Computed values

Formula & Space group & Case & Functional & Remark & Result & lab value \\
\hline
C18H10Cl2O2S2 & P21/c & - & HSE06+D3 & - & average volume per atom 11.5 Å³ per atom & volume = 11.04 Å³/atom (130 K, diffraction) \\
orthorhombic Ta$_{2}$NbW$_{5}$ & Amm2 & - & DFT-HSE06 & - & calculated bandgap 0.00 eV & - \\
tetragonal GaSnBi & I4mm & - & DFT-r2SCAN & - & average volume per atom 25.8 Å³ per atom & - \\
monoclinic SnGe$_{4}$Si$_{7}$ & Cm & (010)-plane biaxial strain: -1% & GW (G0W0@PBE) & doubtful & calculated smallest direct gap 0.655 eV & - \\
Li3AcAs2 & P-3m1 & - & DFT-r2SCAN & - & average volume per atom 20.5 Å³ per atom & - \\
monoclinic C$_{22}$F$_{14}$ & C2/m & - & DFT (LDA) & - & calculated smallest direct gap 2.183 eV & C22F14 (P21/c): optical gap = 1.78 eV (film, spectroscopic ellipsometry) \\
tetragonal F$_{6}$K$_{2}$LaNa & P4/mcc, No. 124 & - & vdW-DF-cx & doubtful: it includes the strain energy of another functional's geometry & ΔE$_{f}$ -3.29 eV per atom & - \\
trigonal NbZr$_{2}$SiC$_{4}$ & P3m1 & - & DFT-HSE06 & - & calculated bandgap 0.00 eV & - \\
rhombohedral Li$_{2}$Lu$_{2}$Pd$_{2}$PbSi & R3m & - & SCAN0 & - & calculated bandgap 1.21 eV & - \\
rhombohedral MgMnCo$_{2}$ & R-3m & lattice fixed to that of MgMnRh$_{2}$ & DFT-HSE06 & - & calculated bandgap 0.00 eV & - \\
Ta2Mn3Au & P63/mmc & - & DFT-PBEsol & without LO-TO splitting & highest optical phonon frequency at Γ 328 cm-1 & - \\
trigonal TlNiAlF$_{6}$ & P312 & - & DD-RSH-CAM & - & calculated bandgap 8.69 eV & - \\